DFT results

compound  space group  functional  result  expt.
VPO4·2H2O  P21/c  r2SCAN+U  single-crystal elastic constant C44 26.4 GPa; single-crystal elastic constant C55 28.3 GPa; single-crystal elastic constant C66 45.0 GPa; single-crystal elastic constant C15 11.7 GPa; single-crystal elastic constant C25 4.2 GPa; single-crystal elastic constant C35 10.6 GPa  -
Ag5AuZn6  Immm  r²SCAN  ε$_{2}$ at 3 eV excluding the intraband (Drude) term 10; ε$_{2}$ at 5 eV excluding the intraband (Drude) term 3.1  -
Ge1 Pt3 Sr1  I4mm  r²SCAN  atomic volume 19 Å³ per atom  -
Al1 Ga1 Pd4 Sc2  P4/mmm  r²SCAN  spectral position of the reflectivity minimum 530 nm; reflectance at the local minimum of the reflection spectrum 28 %  -
BaSr2As2  P-3m1  r2SCAN+rVV10  Pugh's ratio B/G 1.99; P-wave velocity V$_{P}$ 3.57 km/s; transverse elastic wave velocity v$_{t}$ 1.96 km/s; mean sound speed 2.18 km/s; Debye characteristic temperature 197 K; theoretical minimum κ$_{L}$ 0.38 W/m·K  -
As3 Ni4 Sr2 Zn1  P$\bar{4}$m2  r²SCAN  DOS(E$_{F}$) 0.55 per eV per atom  -
Au1 Cu2 Si1  Pmmm  r²SCAN  DOS(E$_{F}$) 0.30 per eV per atom  -
Fe1 O6 Pb1 Pu1  P$\bar{3}$1c  r2SCAN+U  calculated smallest direct gap 1.31 eV; calculated electronic band gap E$_{g}$ with SOC included 1.05 eV  -
CaPd2F6  C2/c  r²SCAN  E$_{f}$ -2.2 eV atom⁻¹  -
Ni1 Rh1 Si4  R$\bar{3}$m  r²SCAN  nearest-neighbour Ni–Si distance 2.33 Å; nearest-neighbour Rh–Si distance 2.41 Å  -
Li2 Se4 Sn1 Th1  P2/m  r2SCAN+rVV10  nearest-neighbour Li–Se distance 2.83 Å; nearest-neighbour Th–Se distance 2.87 Å; nearest-neighbour Sn–Se distance 2.97 Å  -
Ba2 Bi2 Mg1  Cmc2$_{1}$  r2SCAN+rVV10  single-crystal elastic constant C44 13.4 GPa; single-crystal elastic constant C55 23.5 GPa; single-crystal elastic constant C66 25.8 GPa  -
C1 Mo2 Pr1 Si2  P4/mmm  r²SCAN  DOS(E$_{F}$) 0.46 per eV per atom  -
BaO2  Cmce  r²SCAN  atomic volume 18 Å³ per atom  BaO2 (I4/mmm): volume 16.33 Å³/atom (diffraction)
Ag1 Fr5 O2 Po1  P4/mmm  HSE06  calculated smallest direct gap 1.63 eV; calculated electronic band gap E$_{g}$ with SOC included 1.34 eV; calculated minimum direct band gap with spin-orbit coupling 1.36 eV  -
spinel cadmium indate  -  r²SCAN  average Bader volume of Cd 17.9 Å³; average Bader volume of In 11.7 Å³; average Bader volume of O 14.0 Å³  -
C3 Sn1 Ti4  P6$_{3}$/mmc  r²SCAN  volume-normalised absorption cross-section of a small spherical particle in water over 400–700 nm 13 μm²/μm³; volume-normalised absorption cross-section of a small spherical particle in water over 700–1350 nm 4.8 μm²/μm³  -
ordered LaIn$_{0.5}$Al$_{0.5}$  Imm2  r²SCAN  ε$_{2}$ at 3 eV excluding the intraband (Drude) term 11; ε$_{2}$ at 5 eV excluding the intraband (Drude) term 7.9  -
Ge1 Pt1 Te4  C2/m  r2SCAN+rVV10  modulus of rigidity (G) 23.0 GPa; elastic modulus 60.5 GPa; Poisson ratio (ν) 0.32; ρ$_{calc}$ 8.26 g cm⁻³; bulk modulus 50.5 GPa; universal elastic anisotropy (A$_{U}$) 2.4  -
B13 Cs3 H16  P23  r²SCAN  E$_{f}$ -0.4 eV atom⁻¹  -
Ba2 Hf7 O16  R$\bar{3}$  r2SCAN shifted to the HSE06 gap  refractive index perpendicular to the c axis at 589 nm 2.04; refractive index along the c axis at 589 nm 2.09  -
WMo2Si6  C222  r²SCAN  single-crystal elastic constant C11 448 GPa; single-crystal elastic constant C12 79.3 GPa; single-crystal elastic constant C13 138 GPa; single-crystal elastic constant C22 452 GPa; single-crystal elastic constant C23 134 GPa; single-crystal elastic constant C33 451 GPa  -
O7 Pr3 Re1  Cmcm  r²SCAN  DOS effective mass m$_{d}$* of the conduction band 5.6 m_0; conduction band effective density of states N$_{c}$ at 300 K 3.3e+20 per cm³; spacing of the two lowest conduction bands in the spin channel of the CBM 0.64 eV; effective mass of holes 3.7 m_0; m$_{dh}$* 5.0 m_0; effective density of states for holes at T = 300 K 2.8e+20 per cm³  -
Ag3 S4 Te1  I$\bar{4}$2m  r2SCAN+rVV10  mean imaginary part of the interband dielectric function from 800 to 2500 nm 4.4  -